First-principles data

Task: estimate the rVV10 result for calcite-type CdCO3 (ε_biax = +4.5% in the (0001) plane, all other strains zero).
Answer: m_e* 0.49 m_0

Q: What does PET-OMat-S (machine-learned potential) give for ZrPtCo2Si4 [Pm] (pressure: 8 GPa)?
A: The volume per atom is 13.4 Å³ per atom.

Task: estimate the AM05 result for CrNiAs [P-62m] (remark: doubtful: it includes the strain energy of another functional's geometry).
Answer: enthalpy of formation -0.21 eV atom⁻¹

Q: What does GGA-PBEsol give for Cd2PCl [R3m] (+2.4% biaxial strain in the (0001) plane)?
A: The volume per atom is 28.0 Å³ per atom.

Q: What does PW91 give for a sheet of Bi3SbTe6?
A: The EA is 4.33 eV.

Q: What does PET-OMat-S (machine-learned potential) give for zinc-blende HgS (lattice parameters set to CdS values)?
A: The compression modulus is 58 GPa.
Experiment gives unstrained HgS (cinnabar, P3121) a bulk modulus of 19.4 GPa (powder, compressibility data).

Task: estimate the PET-MAD-S 1.6 (machine-learned potential) result for a sheet of GaSe (uniaxial strain of +0.5% parallel to the shortest primitive vector).
Answer: strain energy 0.165 meV atom⁻¹ and in-plane uniaxial stress (+ tensile, − compressive) 0.351 N/m

Q: What does optB88-vdW give for InGaAlP3 [Imm2]?
A: The hole eff. mass (directional harmonic avg.) is 0.229 m_0.

Task: estimate the GGA-PBEsol result for In2GaAlSb4 [R3m].
Answer: C44 21.26 GPa, Poisson's ratio from the Hill-averaged bulk and shear moduli 0.284, Vickers hardness (empirical model) 3.575 GPa, polycrystalline longitudinal elastic wave velocity v_l 3.842 km s⁻¹, polycrystalline transverse sound velocity 2.111 km s⁻¹ and Debye characteristic temperature from elastic data 221.2 K

Task: estimate the GGA-PBE result for CdZn3Se4 [Pmm2] (ε_biax = +3.6% in the (100) plane, all other strains zero) (remark: doubtful).
Answer: strain energy 22.59 meV atom⁻¹

Task: estimate the PBE+D4 result for Bi7AsSe4 [P3m1] (remark: doubtful: it includes the strain energy of another functional's geometry).
Answer: enthalpy of formation -0.17 eV atom⁻¹

Q: What does GW (G₀W₀@PBE) give for 2H-SnS2 [P-3m1]?
A: The computed E_gap is 2.07 eV.
When it is measured, the band gap is 2.48 eV (2H polytype, hexagonal layered, single crystal, 0 K, FTIR optical absorption).

Task: estimate the rev-vdW-DF2 result for PbSnS3 [R3m] (ε_biax = +2.4% in the (0001) plane, all other strains zero).
Answer: average DOS within approximately ±0.2 eV of the Fermi level 0.194 states/eV per atom and average in-plane stress (tensile positive) 2.397 GPa

Q: What does GGA-PBE give for MnFeGa2F10 [C2/m] (+1.5% isotropic strain within the (001) plane)?
A: The maximum first-shell Fe–neighbour separation r_max is 1.917 Å and the (001) out-of-plane strain is -1.849 %.

Task: estimate the GGA-PBEsol result for CaZrO3 [P4mm] (lattice parameters set to PbZrO3 values) (remark: without LO-TO splitting).
Answer: top zone-centre optical mode 572 cm-1

Q: What does GLLB-SC give for HfZr2TiO8 [Cm] (pressure: 12 GPa)?
A: The hole eff. mass (directional harmonic avg.) is 3.337 m_0.